First-principles data

Co<sub>2</sub>NiSi<sub>6</sub> in I4/mmm, No. 139, biaxially strained by -2.4% in the (001) plane by DFT-PBE (remark: without LO-TO splitting) -> ω<sub>max</sub>(Γ) 399 cm^-1
GaBP<sub>2</sub> in P3m1, No. 156, biaxially strained by +0.8% in the (0001) plane by PBE+D3(BJ) (remark: without LO-TO splitting) -> ω<sub>max</sub>(Γ) 709 cm^-1
SiSn in Fm-3m, +1.5% biaxial strain in the (001) plane by DFT-PBE (remark: without LO-TO splitting) -> ω<sub>max</sub>(Γ) 194 cm^-1
zinc-blende Si<sub>0.5</sub>Ge<sub>0.5</sub>, biaxially strained by -1% in the (001) plane by MACE-MPA-0 (machine-learned potential) (remark: without LO-TO splitting) -> ω<sub>max</sub>(Γ) 325 cm^-1 [experiment: Si0.5Ge0.5 (diamond-type random alloy, Fd-3m): highest zone-centre phonon 490 cm⁻¹ (film, 300 K, Raman scattering)]
KNbO3 in P4mm, -1.5% uniaxial strain along [110] by r²SCAN+D3(BJ)-ATM (remark: without LO-TO splitting) -> ω<sub>max</sub>(Γ) 625 cm^-1 [experiment: unstrained KNbO3 (orthorhombic perovskite, Amm2): highest zone-centre phonon 600 cm⁻¹ (ceramic, 300 K, Raman)]
NbWCN in Pmm2, No. 25, biaxially strained by -1.5% in the (010) plane by DFT-PBEsol (remark: without LO-TO splitting) -> ω<sub>max</sub>(Γ) 691 cm^-1
ordered Ga<sub>0.5</sub>Al<sub>0.5</sub>As<sub>0.5</sub>Sb<sub>0.5</sub> in R3m, No. 160, biaxially strained by -2% in the (10-10) plane by PET-MAD-S 1.6 (machine-learned potential) (remark: without LO-TO splitting) -> ω<sub>max</sub>(Γ) 342 cm^-1
SrB<sub>6</sub> in Pm-3m, No. 221, [110] axis strained uniaxially by -2.4% by DFT (r2SCAN) (remark: without LO-TO splitting) -> ω<sub>max</sub>(Γ) 1227 cm^-1